Computed values

Formula & Space group & System & Method & Remark & Volume [Å³/atom] & experiment \\
\hline
Zr3In2Ga & P4/mmm & - & HSEsol & - & 20.2 & - \\
xenotime-type LuO4P & - & - & PET-OMAD-S (machine-learned potential) & - & 11.7 & volume 11.45 Å³/atom (diffraction) \\
orthorhombic CCo2 & Pnnm, orthorhombic & -0.75% biaxial strain in the (001) plane & PET-OMat-S (machine-learned potential) & - & 9.1 & unstrained CCo2 (Pnnm): volume 9.38 Å³/atom (diffraction) \\
rhombohedral CaFHO & R3m, rhombohedral & - & r2SCAN & - & 13.7 & - \\
InGa2BAs4 & Cm & - & GFN1-xTB (tight binding) & - & 21.2 & - \\
orthorhombic As2Se3 & Pnma, orthorhombic & - & rev-vdW-DF2 & doubtful: it relaxed to a cell whose proportions differ from the given one's by over 8% & 25.1 & As2Se3 (P21/c): volume 25.62 Å³/atom (diffraction) \\
YAsTe & P4/nmm & at 1.5 GPa & HSE06 & - & 24.4 & - \\
Zr4CN3 & R-3m & at 9 GPa & LDA & - & 11.4 & - \\
orthorhombic CoIn2Sr & Cmcm, orthorhombic & - & r2SCAN+rVV10 & - & 23.0 & - \\
rhombohedral GaIn2Lu2N5 & R-3m, rhombohedral & - & r2SCAN & - & 12.3 & - \\
rock salt MgSe & - & - & PBEsol & - & 20.2 & - \\
NbAl3 & P4/mmm & - & PBEsol & - & 16.4 & - \\
rhombohedral Ba3O8V2 & R-3m, rhombohedral & +0.75% uniaxial strain along [1-100] & PET-OMAD-S (machine-learned potential) & - & 15.6 & unstrained Ba3O8V2 (R-3m): volume 15.70 Å³/atom (diffraction) \\
tetragonal Al3Nb2 & P4/m, tetragonal & - & PBEsol & - & 16.1 & - \\
tetragonal BiIO2Pb & I4mm, tetragonal & - & PBEsol & - & 21.8 & - \\
rhombohedral Hf2PtV3 & R-3m, rhombohedral & -0.75% uniaxial strain along [0001] & r2SCAN & - & 16.2 & - \\